Simulation summary

Formula, Space group, Case, Method, Remark, Result, experiment
HfTa5C6, P-3m1, uniaxial strain ∥ [0001]: -1.2%, PBEsol, -, lattice constant a 3.169 Å; unit-cell edge length c 15.29 Å; ρ 14.43 g/cm3; average nearest-neighbor distance 2.223 Å; shortest C–neighbor distance in the first coordination shell 2.217 Å; maximum first-shell bond length around carbon 2.271 Å, -
Ba2H3NO6, P-62m, +2.4% (0001) biaxial strain, PBEsol, -, lattice constant a 7.057 Å; unit-cell edge length c 3.704 Å; ρ 4.030 g/cm3; average nearest-neighbor distance 1.374 Å; shortest Ba–neighbor distance in the first coordination shell 2.775 Å; maximum first-shell bond length around barium 3.056 Å, "unstrained Ba2H3NO6 (P-62m): a = 6.907, c = 3.803 Å (single crystal, single-crystal X-ray diffraction)"
YLuTa2O8, P2, uniaxial strain ∥ [100]: -3%, PBE, -, lattice constant a 4.948 Å; unit-cell edge length b 5.813 Å; unit-cell edge length c 5.321 Å; ρ 8.195 g/cm3; average nearest-neighbor distance 1.983 Å; shortest O–neighbor distance in the first coordination shell 1.894 Å, -
cubic perovskite PbTiO3, -, -, PBEsol, -, lattice constant a 3.921 Å; ρ 8.346 g/cm3; average nearest-neighbor distance 2.123 Å, "a = 3.96 Å (cubic perovskite); PbTiO3 (tetragonal, P4mm): density = 7.999 g/cm³ (single crystal)"
Ru7Co, Im-3m, -, PBEsol, doubtful, lattice constant a 5.977 Å; ρ 11.92 g/cm3; average nearest-neighbor distance 2.588 Å, -
TlGaSe2, I222, uniaxial strain ∥ [010]: +3%, PBE, -, lattice constant a 6.773 Å; unit-cell edge length b 8.152 Å; unit-cell edge length c 8.086 Å; ρ 6.427 g/cm3; average nearest-neighbor distance 2.725 Å; shortest Ga–neighbor distance in the first coordination shell 2.469 Å, "unstrained TlGaSe2 (C2/c): density = 6.34 g/cm³ (single crystal, 293 K)"
MnFePd3Ni3, P-4m2, +1% (001) biaxial strain, PBEsol, -, lattice constant a 3.716 Å; unit-cell edge length c 7.319 Å; ρ 9.961 g/cm3; average nearest-neighbor distance 2.552 Å; shortest Mn–neighbor distance in the first coordination shell 2.627 Å; maximum first-shell bond length around manganese 2.697 Å, -
CdHgZn2S4, P3m1, -1% biaxial strain in the (0001) plane, r2SCAN, -, lattice constant a 3.927 Å; unit-cell edge length c 13.33 Å; ρ 5.335 g/cm3; average nearest-neighbor distance 2.401 Å; shortest Zn–neighbor distance in the first coordination shell 2.318 Å; maximum first-shell bond length around zinc 2.382 Å, -
CuMnO2, P4/mmm, at 4.5 GPa, PBE, -, lattice constant a 2.912 Å; unit-cell edge length c 4.740 Å; ρ 6.216 g/cm3; average nearest-neighbor distance 2.059 Å; shortest Cu–neighbor distance in the first coordination shell 2.059 Å; maximum first-shell bond length around copper 2.059 Å, "CuMnO2 (crednerite, C2/m) at ambient pressure: density = 5.34 g/cm³"
B2NP, P-6m2, -, PBE+D3(BJ), -, lattice constant a 2.909 Å; unit-cell edge length c 6.629 Å; ρ 2.277 g/cm3; average nearest-neighbor distance 1.679 Å, -
BiSb, R3m, -, PBEsol, -, lattice constant a 4.434 Å; unit-cell edge length c 11.36 Å; ρ 8.520 g/cm3; average nearest-neighbor distance 3.008 Å, "BiSb (R-3m): density = 8.392 g/cm³ (284.15 K, specific gravity of Bi-Sb alloy)"
MgNi2O4, Fd-3m, no spin, PBEsol, -, lattice constant a 8.181 Å; ρ 4.990 g/cm3; average nearest-neighbor distance 1.942 Å, -
Pt, -, -, PBEsol, -, lattice constant a 3.918 Å; ρ 21.54 g/cm3; average nearest-neighbor distance 2.771 Å; shortest Pt–neighbor distance in the first coordination shell 2.771 Å; maximum first-shell bond length around platinum 2.771 Å, "a = 3.923 Å (face-centered cubic), density = 21.45 g/cm³ (native platinum)"
HfTi, Cm, -, PBEsol, -, lattice constant a 10.93 Å; unit-cell edge length b 3.058 Å; unit-cell edge length c 7.116 Å; ρ 9.772 g/cm3; average nearest-neighbor distance 2.931 Å; interaxial angle β in the conventional cell 104.0 degrees, -
WMoN2, P3m1, -, PBEsol, -, lattice constant a 2.835 Å; unit-cell edge length c 11.41 Å; ρ 12.87 g/cm3; average nearest-neighbor distance 2.147 Å; shortest W–neighbor distance in the first coordination shell 2.124 Å; maximum first-shell bond length around tungsten 2.230 Å, -
NbSSe, P-6m2, +1.5% biaxial strain in the (0001) plane, PBE+D3(BJ), -, lattice constant a 3.408 Å; unit-cell edge length c 23.59 Å; ρ 5.706 g/cm3; average nearest-neighbor distance 2.537 Å; shortest Se–neighbor distance in the first coordination shell 2.589 Å; maximum first-shell bond length around selenium 2.591 Å, -
Hf2TiWO8, Pmmm, uniaxial strain ∥ [100]: +1.6%, PBEsol, -, lattice constant a 3.117 Å; unit-cell edge length b 6.674 Å; unit-cell edge length c 6.749 Å; ρ 8.475 g/cm3; average nearest-neighbor distance 2.019 Å; shortest O–neighbor distance in the first coordination shell 1.991 Å, -
ZrTiSi2, Pmn21, pressurized to 5 GPa, PBE, -, lattice constant a 3.691 Å; unit-cell edge length b 6.683 Å; unit-cell edge length c 5.132 Å; ρ 5.122 g/cm3; average nearest-neighbor distance 2.518 Å; shortest Si–neighbor distance in the first coordination shell 2.417 Å, -
Al3GaO6, R3, -, PBE, -, lattice constant a 4.871 Å; unit-cell edge length c 13.24 Å; ρ 4.515 g/cm3; average nearest-neighbor distance 1.887 Å, -
Mn3Fe4Co, C2/m, -, PBEsol, -, lattice constant a 7.904 Å; unit-cell edge length b 5.539 Å; unit-cell edge length c 5.603 Å; ρ 8.499 g/cm3; average nearest-neighbor distance 2.413 Å; interaxial angle β in the conventional cell 134.6 degrees, -
calcite (CaCO3), -, -, PBEsol, -, lattice constant a 5.007 Å; unit-cell edge length c 16.86 Å; ρ 2.725 g/cm3; average nearest-neighbor distance 1.506 Å; shortest Ca–neighbor distance in the first coordination shell 2.350 Å; maximum first-shell bond length around calcium 2.350 Å, "a = 4.989, c = 17.044 Å (calcite, powder, 300 K, energy-dispersive XRD), density = 2.71 g/cm³ (calcite, at STP)"
Cd2Zn2S3Se, P3m1, -, PBEsol, -, lattice constant a 3.993 Å; unit-cell edge length c 13.18 Å; ρ 4.843 g/cm3; average nearest-neighbor distance 2.401 Å, -
TaNbVN3, P3m1, pressurized to 4 GPa, PBEsol, -, lattice constant a 2.890 Å; unit-cell edge length c 16.07 Å; ρ 10.48 g/cm3; average nearest-neighbor distance 2.130 Å; shortest N–neighbor distance in the first coordination shell 2.074 Å; maximum first-shell bond length around nitrogen 2.181 Å, -
In3GaTe2Se2, F222, +0.75% biaxial strain in the (010) plane, PBE, -, lattice constant a 7.107 Å; unit-cell edge length b 11.64 Å; unit-cell edge length c 11.89 Å; ρ 5.587 g/cm3; average nearest-neighbor distance 2.917 Å; shortest In–neighbor distance in the first coordination shell 2.656 Å, -